Simulation summary

PBEsol run on ordered CdS0.25Se0.5Te0.25 (#160), +2% (10-10) biaxial strain, out-of-plane dimension fixed (remark: without LO-TO splitting) finished: top optical phonon = 257 cm⁻¹
r²SCAN+rVV10 run on YIn2SbTe6 (#6) (remark: without LO-TO splitting) finished: top optical phonon = 184 cm⁻¹
r²SCAN+D3(BJ) run on Mo3S5Se (P3m1) (remark: without LO-TO splitting) finished: top optical phonon = 472 cm⁻¹
PET-OMAD-S (machine-learned potential) run on MgSnZn2Te4 (#82) (remark: without LO-TO splitting) finished: top optical phonon = 233 cm⁻¹
SevenNet-0 (machine-learned potential) run on ordered Ga0.75Al0.25P0.5Sb0.5 (#160) (remark: without LO-TO splitting) finished: top optical phonon = 416 cm⁻¹
PBEsol run on MgCuSi (#129) (remark: without LO-TO splitting) finished: top optical phonon = 330 cm⁻¹
MACE-MPA-0 (machine-learned potential) run on TaRu3 (P63/mmc) (remark: without LO-TO splitting) finished: top optical phonon = 196 cm⁻¹
r2SCAN run on Sc2ZnAl (#123), ε_biax = +2% in the (110) plane (remark: without LO-TO splitting) finished: top optical phonon = 271 cm⁻¹
r2SCAN run on CsRb2ReO4 (#82), ε_biax = +1.6% in the (001) plane (remark: without LO-TO splitting) finished: top optical phonon = 850 cm⁻¹
MACE-MPA-0 (machine-learned potential) run on SnZrSi2O7 (C2), on the lattice of SnZrGe2O7 (remark: without LO-TO splitting) finished: top optical phonon = 913 cm⁻¹
PET-MAD-S 1.6+D3(BJ) (machine-learned potential) run on GaAlPAs (R3m), -3% uniaxial strain along [0001] (remark: without LO-TO splitting) finished: top optical phonon = 451 cm⁻¹
PBEsol run on HfFeIrIn (#216), ε_biax = +1.2% in the (110) plane (remark: without LO-TO splitting) finished: top optical phonon = 215 cm⁻¹
PBEsol run on Ta3W2Mo (#10) (remark: without LO-TO splitting) finished: top optical phonon = 225 cm⁻¹
MACE-MPA-0 (machine-learned potential) run on Y3CuO6 (#2) (remark: without LO-TO splitting) finished: top optical phonon = 597 cm⁻¹
SOGGA run on TaNbAsP (Pc), +1.5% biaxial strain in the (010) plane (remark: without LO-TO splitting) finished: top optical phonon = 373 cm⁻¹
HSE03 run on ZnPd2Cu (#225), ε_biax = -0.8% in the (110) plane (remark: without LO-TO splitting) finished: top optical phonon = 216 cm⁻¹
rVV10 run on SbS2 (#12), ε_biax = -1% in the (001) plane (remark: without LO-TO splitting) finished: top optical phonon = 443 cm⁻¹
GFN1-xTB (tight binding) run on ordered GaP0.5As0.25Sb0.25 (#156) (remark: without LO-TO splitting) finished: top optical phonon = 333 cm⁻¹
r²SCAN+D3(BJ) run on Au2SiSe3 (#36), at the lattice parameters of Au2SiS3 (remark: without LO-TO splitting) finished: top optical phonon = 459 cm⁻¹
PBEsol run on In3BN2As2 (#8), at the lattice parameters of Ga3BN2As2 (remark: without LO-TO splitting) finished: top optical phonon = 1021 cm⁻¹
r²SCAN+rVV10 run on Sn2Cd3SeTe4 (#166) (remark: without LO-TO splitting) finished: top optical phonon = 146 cm⁻¹
PBEsol run on RbGaSbH (P3m1) (remark: without LO-TO splitting) finished: top optical phonon = 1561 cm⁻¹
r²SCAN+D3(BJ) run on Mg2HfS3O (#8) (remark: without LO-TO splitting) finished: top optical phonon = 556 cm⁻¹
SevenNet-l3i5 (machine-learned potential) run on Rb2TeF4Br2 (#139) (remark: without LO-TO splitting) finished: top optical phonon = 449 cm⁻¹
LDA run on Sr2CaSe3 (#164) (remark: without LO-TO splitting) finished: top optical phonon = 236 cm⁻¹
GFN1-xTB (tight binding) run on Nb8Ag (I4/mmm) (remark: without LO-TO splitting) finished: top optical phonon = 204 cm⁻¹
PET-OMAD-S (machine-learned potential) run on Mg2AgAlTe4 (#121) (remark: without LO-TO splitting) finished: top optical phonon = 302 cm⁻¹
PBEsol run on cubic BAs (#216), -3% [001] uniaxial strain (remark: without LO-TO splitting) finished: top optical phonon = 702 cm⁻¹ [measured: unstrained BAs (zinc blende, F-43m): highest zone-centre phonon 698 cm⁻¹ (single crystal, 294 K, Raman spectroscopy)]
MACE-MPA-0 (machine-learned potential) run on ZnAl2SeTe3 (#1) (remark: without LO-TO splitting) finished: top optical phonon = 331 cm⁻¹
PBEsol run on Ga6P2AsSb3 (P3m1), +1.2% uniaxial strain along [0001] (remark: without LO-TO splitting) finished: top optical phonon = 344 cm⁻¹
HSE06 run on LiLuPtSn (#216) (remark: without LO-TO splitting) finished: top optical phonon = 336 cm⁻¹
PBEsol run on SrAl2Si2O8 (#147) (remark: without LO-TO splitting) finished: top optical phonon = 1160 cm⁻¹